DFT results

* K2Au3 (100) surface (Immm, no. 71), film thickness 7.3 Å: DFT-r2SCAN work function 3.18 eV
* Bi2Te2S (R-3m, no. 166), freestanding sheet, thickness 1 layer: PBE+D3 electron affinity 4.42 eV
* BaSrO2 (P4/mmm), Cs substituting for Ba, 1 in 8: SevenNet-0 (machine-learned potential) substitution energy 3.92 eV
* In2SeS (C2/m, no. 12), freestanding sheet, thickness 1 layer: LAK ionization energy 5.85 eV
* MoN (P31c), O substituting for N (site 2 of 2), 1 in 16: DFT (LDA) density of states within about 0.4 eV of the Fermi level 0.373 states/eV per atom
* zinc-blende GaN (F-43m): DFT-PBEsol lattice constant a 4.496 Å, density 6.119 g/cm³, mean distance to the nearest neighbour 1.947 Å, mean distance from N to its 4 nearest neighbours 1.947 Å; vs experimental value: a = 4.511 Å (cubic), density = 6.095 g/cm³ (zincblende)
* alpha-titanium tribromide, freestanding sheet, thickness 1 layer: DFT-r2SCAN (remark: doubtful: the cells may be in different spin or electronic states, so their differences needn't come from the stated change) ionization energy 5.48 eV
* wurtzite MgSe (P63mc), neutral Cu interstitial, 36-atom cell, Mg-rich: DFT-PBEsol formation energy 2.27 eV
* AlIn2Ga3Sb6 (P31m, no. 157): PW91 (remark: doubtful: it includes the strain energy of another functional's geometry) energy of mixing from InGaSb2 and AlGaSb2 in the P3m1 structure -3.052 meV/atom
* Pb8SnSiGe2 (I4/mmm, no. 139): DFT-PBE density 8.407 g/cm³, mean distance to the nearest neighbour 3.101 Å, lattice constant a 7.357 Å, lattice constant c 14.23 Å, mean distance from Si to its 8 nearest neighbours 3.075 Å, mean distance from Sn to its 8 nearest neighbours 3.237 Å
* orthorhombic germanium monosulfide, freestanding sheet, thickness 1 layer: DFT (LDA) (remark: doubtful) hole mass (harmonic mean over directions) 0.735 m_e
* KLi2PS4 (100) surface (I-42m, no. 121), film thickness 16.3 Å: DFT-PBE electron affinity 3.41 eV
* SnGeO4 (P2, no. 3): MACE-MPA-0 (machine-learned potential) highest zone-centre vibration of the computed cell 789.6 cm⁻¹
* zinc blende ZnSe (F-43m, no. 216), Ga_Zn, on 1 of 16 sublattice sites: DFT (LDA) (remark: doubtful: it includes the strain energy of another functional's geometry) substitution energy 1.41 eV
* CrB-type calcium monosilicide (001) surface, film thickness 7.7 Å: PBE+rVV10L theoretical band gap 0.00 eV
* CaGaGeH (11-20) surface (P3m1, no. 156), film thickness 4.2 Å: revPBE theoretical band gap 0.60 eV
* Nb4CrN5 (110) surface (I4/mmm, no. 139), film thickness 8.6 Å: DFT-PBEsol (remark: not the ground state; doubtful) density of states within about 0.2 eV of the Fermi level 0.470 states/eV per atom, largest spin moment on one atom 2.151 μB
* MnBi2Se2Te2 (R3m, no. 160): DFT (LDA) largest spin moment on one atom 4.433 μB
* PdCrSb2 (10-10) surface (P-3m1, no. 164), film thickness 14.1 Å: DFT-PBEsol surface energy 0.90 J/m²
* MgAg2, (001)-cut slab, thickness ≈ 10 Å, indexed as {0001} in the underlying hexagonal cell, Sn substituted for the outermost Ag: r²SCAN+D3(BJ) density of states within about 0.2 eV of the Fermi level 0.326 states/eV per atom
* InGa3Al2N6 (Pm, no. 6), neutral Cu_i, 24-atom supercell: AM05 theoretical widest gap near the Fermi level 1.349 eV, theoretical gap between filled and empty levels 0.000 eV
* Ge5Si (P3m1, no. 156), As_Si (site 2 of 2), on 1 of 6 sublattice sites: DFT (LDA) theoretical gap between filled and empty levels 0.000 eV
* WMoSi4 (P4/mmm, no. 123): DFT-PBEsol (remark: doubtful: it includes the strain energy of another functional's geometry) formation energy -0.52 eV per atom
* TiTa2NbC4 (P2/m), neutral Nb vacancy, 32-atom cell: DFT-PBEsol density of states within about 0.4 eV of the Fermi level 0.274 states/eV per atom
* CoCu (11-20) surface (P-6m2, no. 187), film thickness 4.9 Å: DFT-PBE density of states within about 0.2 eV of the Fermi level 1.093 states/eV per atom, largest spin moment on one atom 1.843 μB
* C54 TiSi2 (Fddd), (010) surface, 10.3 Å film: DFT-PBE work function 4.62 eV; vs experimental value: TiSi2 (Fddd): work function = 3.95 eV
* La2NiSnO6 (P21/c), (010) surface, 11.6 Å film: DFT-PBE mean distance to the nearest neighbour 2.118 Å, distance between the film's outermost nuclei 10.70 Å, shortest distance between two atoms 1.980 Å
* ZrPtGe2 (100) surface (Pmn2_1, no. 31), film thickness 4.1 Å: MS2 density of states within about 0.2 eV of the Fermi level 0.505 states/eV per atom
* TiWTaC3 (Imm2), neutral W vacancy, 30-atom cell, from the pure elements: DFT-PBEsol formation energy 3.45 eV
* Ni2GeSi (P21/m), In substituting for Si, 1 in 8: DFT-PBEsol lattice constant a 5.302 Å, lattice constant b 3.359 Å, lattice constant c 5.725 Å, mean distance from the doped site to its 6 nearest neighbours 2.519 Å, change in volume per atom 2.267 %
* LuLaB8 (Pmc2_1, no. 26): SCAN density of states within about 0.4 eV of the Fermi level 0.113 states/eV per atom
* tetradymite-type Sb2SeTe2 (R-3m), sheet, 2 layers: HSE03 theoretical band gap 0.53 eV; vs experimental value: bulk Sb2SeTe2 (R-3m): band gap = 0.34 eV (296 K, optical transmission)